DFT results

Calculations on sphalerite-type CdSe with PW91 yield a calculated lowest direct bandgap of 0.582 eV. In the lab, CdSe (F-43m) shows a band gap of 1.7 eV (sphalerite, 300 K, direct).

Calculations on In<sub>2</sub>AlTe<sub>2</sub>S<sub>2</sub> (P3m1, #156) (at 4.5 GPa) with PBE+D3(BJ) yield a lattice constant a of 4.087 Å, a theoretical density of 5.415 g/cc, an average distance from each atom to its closest neighbor of 2.568 Å, a minimum distance from Te to its nearest neighbors of 2.687 Å, a largest Te–ligand distance in the first coordination shell of 2.941 Å and a dilatation ΔV/V of -7.459 %.

Calculations on W<sub>2</sub>CoB<sub>2</sub> (Immm, #71) (-1% uniaxial strain along [100]) with PBEsol yield a largest B–ligand distance in the first coordination shell of 2.056 Å and a ⟨ε<sub>⊥</sub>⟩ of 0.313 %.

Calculations on HfSi<sub>3</sub>C<sub>4</sub> (P3m1, #156) (at 3 GPa) with PBE yield a volume per atom of 12 Å³/atom.

Calculations on BaSrFeBiSe<sub>6</sub> (F-43m, #216) with PBE yield a density of states within about 0.2 eV of the Fermi energy of 0.887 states/eV per atom, a spin polarization near the Fermi level of -18.17 % and a largest on-site spin moment of 2.688 Bohr magnetons.

Calculations on Cu2I3 (R-3c) (at 8 GPa) with GFN1-xTB (tight binding) yield a volume per atom of 25 Å³/atom.

Calculations on SnW<sub>3</sub>O<sub>8</sub> (R-3, #148) (on the lattice of Zr3SnO8) with PBEsol yield a calculated E<sub>g</sub> of 0.0 eV.

Calculations on Cd<sub>2</sub>AsF (R3m, #160) (at 2 GPa) with MACE-MPA-0 (machine-learned potential) (remark: doubtful: it relaxed to a cell whose proportions differ from the given one's by over 8%) yield a volume per atom of 21 Å³/atom.

With r2SCAN, we obtain for Ni2LiAg3H4 (Amm2) (remark: doubtful: it includes the strain energy of another functional's geometry) a formation enthalpy of 0.1 eV/atom.

Calculations on HfPtSi4 (Amm2) (at 4 GPa) with PBE yield a density of states within about 0.2 eV of the Fermi energy of 0.473 states/eV per atom.

Calculations on Hf<sub>3</sub>ZrTiN<sub>5</sub> (Imm2, #44) with PET-OMAD-S (machine-learned potential) yield a frequency of the lowest Γ-point optical mode (negative values denote imaginary frequencies) of 102.1 cm^-1.

With HSE06@PBE, we obtain for GeO<sub>2</sub> (C2/c, #15) a calculated E<sub>g</sub> of 5.5 eV. As measured, GeO2 (rutile, P42/mnm) has an optical gap of 5.35 eV (direct-allowed transition).

With optB88-vdW, we obtain for W<sub>2</sub>Mo<sub>2</sub>SSe<sub>7</sub> (P3m1, #156) (-0.8% biaxial strain in the (0001) plane) an effective mass of electrons of 0.64 m_e.

Calculations on Li2MnF4 (Cmmm) (+2% biaxial strain in the (001) plane) with PBE+U yield a largest on-site spin moment of 4.567 Bohr magnetons.

Calculations on HfNbTi2O8 (Cm) (-0.75% biaxial strain in the (001) plane) with PBEsol (remark: doubtful) yield a density of states within about 0.4 eV of the Fermi energy of 0.341 states/eV per atom.

With PBEsol, we obtain for Li12Bi4SO11 (Amm2) (on the lattice of Li12Au4SO11) a density of states within about 0.4 eV of the Fermi energy of 0.241 states/eV per atom.

Calculations on ordered Hf<sub>0.25</sub>Zr<sub>0.75</sub>O<sub>2</sub> (Pmm2, #25) with revPBE yield a calculated E<sub>g</sub> of 4.2 eV.

Calculations on PtTe<sub>2</sub> (Pa-3, #205) with r2SCAN yield a bulk elastic modulus of 98 GPa.

With PET-OMat-S (machine-learned potential), we obtain for Ag<sub>2</sub>PbSnSe<sub>4</sub> (I-4, #82) a volume per atom of 31 Å³/atom.

Calculations on AgIn<sub>2</sub>Bi<sub>2</sub> (I4mm, #107) (on the lattice of CuIn2Bi2) with r2SCAN yield a density of states within about 0.2 eV of the Fermi energy of 0.480 states/eV per atom.

Calculations on alpha-SrSi<sub>2</sub> (-3% biaxial strain in the (111) plane) with PET-OMat-S (machine-learned potential) yield a ΔE vs. the undeformed cell of 17.54 meV per atom and a direction-averaged in-plane stress σ<sub>ip</sub> (positive for tension) of -4.031 GPa.

Calculations on ordered W<sub>0.5</sub>Mo<sub>0.5</sub>O<sub>3</sub> (P4/mmm, #123) (at 2.5 GPa) with vdW-DF2 yield a density of states within about 0.2 eV of the Fermi energy of 0.122 states/eV per atom.

With PBE, we obtain for ZrGeSi<sub>2</sub>O<sub>8</sub> (P2/m, #10) (-1% biaxial strain in the (100) plane) a reciprocal of the direction-averaged inverse hole effective mass of 1.621 m_e, a ΔE vs. the undeformed cell of 2.439 meV per atom and a direction-averaged in-plane stress σ<sub>ip</sub> (positive for tension) of -3.972 GPa.

Calculations on ordered GaSe<sub>0.5</sub>S<sub>0.5</sub> (R3m, #160) (at 6 GPa) with PBE+D3(BJ) yield a lattice constant a of 3.591 Å, a c-axis lattice parameter of 21.93 Å, a theoretical density of 5.096 g/cc, an average distance from each atom to its closest neighbor of 2.371 Å, a minimum distance from Ga to its nearest neighbors of 2.336 Å and a largest Ga–ligand distance in the first coordination shell of 2.415 Å.

Calculations on CaNiSi<sub>2</sub>O<sub>6</sub> (C2/c, #15) (-1% uniaxial strain along [001]) with PBE yield a volume per atom of 11 Å³/atom. In experiments on unstrained CaNiSi2O6 (C2/c), the volume is 10.88 Å³/atom (diffraction).

With r2SCAN, we obtain for SnP (F-43m, #216) a density of states within about 0.2 eV of the Fermi energy of 0.987 states/eV per atom and a mean Fermi speed of 4.822 10⁵ m/s.

With PBEsol, we obtain for SrCdSbF (P4/nmm, #129) a formation enthalpy of -1.8 eV/atom.

Calculations on AuCuSc<sub>2</sub>O<sub>4</sub> (P-6m2, #187) (at 9 GPa) with HSE06 yield a calculated lowest direct bandgap of 2.977 eV.

Calculations on HfNiGe (F-43m, #216) (+2% biaxial strain in the (001) plane) with r2SCAN yield a calculated E<sub>g</sub> of 0.5 eV.

With LDA (VWN), we obtain for Nb<sub>2</sub>WTaO<sub>8</sub> (Pmmm, #47) a calculated E<sub>g</sub> of 0.0 eV.

With PBE, we obtain for ordered Bi<sub>2</sub>Se<sub>0.75</sub>S<sub>0.25</sub> (P3m1, #156) a calculated E<sub>g</sub> of 0.0 eV.

Calculations on hexagonal NiSe (P63/mmc) (+1% biaxial strain in the (0001) plane) with PBEsol yield a lattice constant a of 3.689 Å, a c-axis lattice parameter of 5.056 Å, a theoretical density of 7.673 g/cc, an average distance from each atom to its closest neighbor of 2.477 Å, a minimum distance from Se to its nearest neighbors of 2.477 Å and a largest Se–ligand distance in the first coordination shell of 2.477 Å. In the lab, unstrained NiSe (NiAs type, P63/mmc) shows a = 3.66, c = 5.33 Å (composition may deviate from nominal). In the lab, unstrained NiSe (hexagonal, P63/mmc) shows a density of 7.2 g/cm³ (298 K).